Calculated properties

r2SCAN+D3(BJ) predicts that BaCaPd2O6 [Amm2] has a computed lowest direct bandgap of 0.804 eV.
DD-r2SCANH gives tetragonal Mg2SiS4 [I-42m] a computed lowest direct bandgap of 6.013 eV.
HSE06 gives trigonal Mg2Zn2SSe3 [P3m1] (+2% [11-20] uniaxial strain) a computed lowest direct bandgap of 2.613 eV.
HSE06 gives trigonal CsRbCd2As2 [P-3m1] a computed lowest direct bandgap of 0.455 eV.
WC gives rhombohedral Na3LuBr6 [R3] a computed lowest direct bandgap of 4.593 eV.
r2SCANh predicts that triclinic AlPSSe3 [P1] has a computed lowest direct bandgap of 2.706 eV.
rVV10 gives MgNbVO2F8 [Cm] (+3.6% uniaxial strain along [100]) a computed lowest direct bandgap of 2.614 eV.
PBEsol predicts that triclinic Na2YLiI5Br [P1] has a computed lowest direct bandgap of 3.384 eV.
GW (G₀W₀@HSE06) predicts that monoclinic KLa2NbO6 [C2/m] (under biaxial strain of +3% in the (010) plane) has a computed lowest direct bandgap of 5.747 eV.
HSE06 gives tetragonal Al2Se2Te [I41md] (pressurized to 2 GPa) a computed lowest direct bandgap of 3.321 eV.
BLYP predicts that trigonal GaBNP [P3m1] (under biaxial strain of -3.6% in the (0001) plane) has a computed lowest direct bandgap of 0.497 eV.
B3PW91 gives PbBi2ZrO6 [R3] a computed lowest direct bandgap of 3.918 eV.
PBEsol gives orthorhombic Sc3GaN4 [Pmmn] (lattice fixed to that of Sc3InN4) a computed lowest direct bandgap of 0.449 eV.
Experimentally, ScCuO2 (R-3m) has an optical gap of 3.88 eV (3-layer polytype, powder, UV-vis absorption spectra). r2SCAN0 predicts that delafossite ScCuO2 [R-3m] has a computed lowest direct bandgap of 4.706 eV.
Experimentally, unstrained AgAlSe2 (chalcopyrite, I-42d) has a band gap of 2.55 eV. PBEsol+D3(BJ) predicts that AgAlSe2 [P3m1] (+1.5% uniaxial strain along [1-100], other dimensions held) has a computed lowest direct bandgap of 0.917 eV.
GW (G₀W₀@r2SCAN) gives triclinic In2Si4O11 [P-1] a computed lowest direct bandgap of 4.936 eV.
HSEsol gives monoclinic Sb2SSeTe [P21/m] (under biaxial strain of +3% in the (010) plane) a computed lowest direct bandgap of 0.858 eV.
Experiment gives unstrained PbO (P4/nmm) a smallest direct gap of 2.84 eV (300 K, optical absorption). DD-PBE0 predicts that α-lead(II) oxide (+1.5% [001] uniaxial strain) has a computed lowest direct bandgap of 3.249 eV.
WC gives trigonal Cd3Mg3S5Te [P3m1] (remark: doubtful: the gap is so narrow that the bands may be crossed or inverted) a computed lowest direct bandgap of 0.093 eV.
DSH gives cubic barium aluminum niobate (Ba2AlNbO6) [Fm-3m] (+2.4% [111] uniaxial strain) a computed lowest direct bandgap of 5.484 eV.
HLE17 predicts that rhombohedral SrClBr [R-3m] has a computed lowest direct bandgap of 6.255 eV.
mBJ gives monoclinic B3AlN4 [Cm] a computed lowest direct bandgap of 2.831 eV.
HSE12s predicts that monoclinic Na2Ag3Br5 [C2/m] has a computed lowest direct bandgap of 3.236 eV.
evGW0@r2SCAN gives orthorhombic Sn2Mg2S3Se [Pmm2] a computed lowest direct bandgap of 1.043 eV.
RS-DDH gives trigonal RbNa5P2 [P3m1] a computed lowest direct bandgap of 0.756 eV.
evGW@r2SCAN gives rhombohedral Ga3BP4 [R3m] (-2% [0001] uniaxial strain) a computed lowest direct bandgap of 1.708 eV.
HSE06 gives tetragonal CdZnTe2 [I-42d] a computed lowest direct bandgap of 1.808 eV.
HSE06+D3 predicts that Hf2PtS6 [P-3m1] has a computed lowest direct bandgap of 2.244 eV.
r2SCAN+D3(BJ)-ATM gives AlIn3N2PAs [P1] (-3% uniaxial strain along [001]) a computed lowest direct bandgap of 0.682 eV.
In experiments on unstrained PbSe0.5Te0.5 (alloy, Fm-3m), the band gap is 0.3 eV (300 K, optical gap). HSE06 predicts that tetragonal Pb2SeTe [P4/nmm] (under biaxial strain of +1.6% in the (001) plane) has a computed lowest direct bandgap of 0.916 eV, a strain energy per atom of 6.117 meV/atom and an avg. in-plane stress (+ = tension) of 1.826 GPa.
HSE06 gives ScAgSe2 [P-421m] a computed lowest direct bandgap of 1.431 eV.
LDA predicts that rhombohedral Tl3SbSe3 [R3m] (lattice fixed to that of Tl3AsSe3) has a computed lowest direct bandgap of 0.496 eV.